First-principles data

* Hf2ZrTiTe8 in C2/m, free-standing 2D crystal, 2-layer: HSE03 work function 4.87 eV
* YB2C in Pbam, (010) slab, 3.4 Å thick: MS-PBEl work function 2.51 eV
* ScV2B6 in P6/mmm, (10-10) slab, 4.5 Å thick: r2SCAN+D3(BJ)-ATM work function 5.32 eV
* BaCa2Sn in Cmcm, (001) slab, 9.0 Å thick: PBEsol work function 2.45 eV
* Mg4Pt2Ag in R-3m, (10-11) slab, 11.5 Å thick: HSEsol work function 3.51 eV
* La4HfAs5 in I4, (100) slab, 9.4 Å thick: optB88-vdW work function 3.02 eV
* Ti2Ni in Cmcm, (110) surface, 8.5 Å film: OFR2 work function 3.86 eV
* 4Ha-TaSe2, free-standing 2D crystal, 4-layer: r2SCAN+D3(BJ) (remark: doubtful: the cells may differ in a second way, such as a distortion that only some of them made, so their differences needn't come from the stated change) work function 5.57 eV; vs experiment: TaSe2 (P63/mmc): work function = 5.5 eV (film, 4 layers, in-situ ultraviolet photoemission)